Computed values

compound  symmetry  system  functional  remark  result  experiment
SrLaPt2As2  P-3m1  -  PET-OMat-S (machine-learned potential)  -  bulk modulus B 83 GPa  -
Mg3CdO4  P4/nmm  -  r2SCAN meta-GGA  -  effective mass of electrons 0.34 m_e  -
tau-manganese aluminum  P4/mmm  under uniaxial strain of -1% in the [100] direction  HSE06 hybrid DFT  -  average DOS within approximately ±0.2 eV of the Fermi level 0.334 states/eV per atom; spin polarisation of the electronic states near the Fermi level -43.43 %; largest local magnetic moment (spin contribution) 3.917 μ_B  unstrained MnAl (τ, P4/mmm): ordered moment 1.94 μB (for Mn)
GdTaO4  P2/c  +2% biaxial strain in the (001) plane, other dimensions held  DFT (PBEsol)  without LO-TO splitting  top zone-centre optical mode 768 1/cm  -
ScS  P63/mmc  -  r²SCAN+rVV10  doubtful: it includes the strain energy of another functional's geometry  formation enthalpy -2.1 eV per atom  ScS (Fm-3m): formation enthalpy -413 kJ/mol (powder, 298 K, mass-loss Knudsen effusion)
TiCoCu  Cmcm  -  SevenNet-l3i5 (machine-learned potential)  -  G_H 49.62 GPa; Young's modulus E in the Hill approximation 136.1 GPa; VRH Poisson's ratio 0.371; aggregate compressional wave velocity V_P 5.709 km/s; polycrystalline transverse sound velocity 2.584 km/s; elastic Debye temperature θ_D 371.9 K  -
Te3SeO8  C2  -  HSE06 hybrid DFT  doubtful: two programs disagree under PBEsol  smallest first-neighbour distance of selenium 1.670 Å; distance from selenium to the furthest atom in its first coordination sphere 1.670 Å  -
silica  P-3m1  -  vdW-DF3-opt2  -  average volume per atom 10 A^3/atom  SiO2 (P3221): volume 12.58 Å³/atom (298 K, diffraction)
BaSr2Mn2O8  R3m  -  r2SCAN meta-GGA  -  formation enthalpy -2.5 eV per atom  -
YPd6Al  P4/mmm  -  r2SCAN meta-GGA  -  ρ(300 K) 25 uOhm cm  -
V3SnN  Pm-3m  -  HSE12s  -  calculated E_gap 0.0 eV  -
ScAgCuIn  F-43m  biaxial ε_∥ = +2%, (001) plane  DFT (PBEsol)  -  average volume per atom 17 A^3/atom  -
V2InN  P63/mmc  -  r2SCAN meta-GGA  -  average DOS within approximately ±0.2 eV of the Fermi level 0.745 states/eV per atom  -
GaBAs2  P3m1  -  SCAN  -  average volume per atom 18 A^3/atom  -
LaZnGa2  R-3m  -  DFT (PBEsol)  -  ρ_0λ averaged over transport directions 18.59 10⁻¹⁶ Ω m²; basal-plane ρλ 18.89 10⁻¹⁶ Ω m²; ρλ figure of merit for c-axis transport 18.04 10⁻¹⁶ Ω m²; VRH Poisson's ratio 0.252; aggregate compressional wave velocity V_P 4.394 km/s; polycrystalline transverse sound velocity 2.529 km/s  -
Al5N2P3  Imm2  -  r²SCAN+D4  doubtful: it includes the strain energy of another functional's geometry  formation enthalpy -0.9 eV per atom  -
SrMgAg5  I-4m2  +1.5% strain along [001], no Poisson relaxation  DFT (PBEsol)  -  average DOS within approximately ±0.2 eV of the Fermi level 0.398 states/eV per atom; strain energy 1.642 meV per atom; uniaxial stress σ (positive in tension) 1.744 GPa  -
Au5Ag  Cmmm  under uniaxial strain of +1% in the [010] direction  EAM (force field)  -  strain energy 0.249 meV per atom; uniaxial stress σ (positive in tension) 0.474 GPa  -
SrSnSO6  P312  -  DFT (PBEsol)  -  average volume per atom 13 A^3/atom  -
MgPb3SnS5  R3m  under uniaxial strain of -3.6% in the [0001] direction  HSE06 hybrid DFT  -  average volume per atom 24 A^3/atom  -
Ti2AlC  R3m  -  DFT (PBEsol)  -  average DOS within approximately ±0.2 eV of the Fermi level 0.352 states/eV per atom; ⟨v_F⟩ 4.129 10⁵ m/s; Drude ħω_p (rms average over x, y and z) 3.541 eV; ω_p (basal plane) 4.205 eV; free-carrier plasma energy in the c direction 1.500 eV; ρ_0λ averaged over transport directions 18.39 10⁻¹⁶ Ω m²  -
ZrPtPdIn  F-43m  -  HSE06 hybrid DFT  -  minimum optical phonon frequency ω_min at the Γ point (imaginary modes negative) 58.02 1/cm  -
Ga2Al2P3Sb  C2  -  DD-r²SCANH  -  calculated E_g (direct) 1.913 eV  -
Na2AcLuS4  P2/m  constrained to the Na2AcLuSe4 lattice  DFT (PBEsol)  without LO-TO splitting  top zone-centre optical mode 251 1/cm  -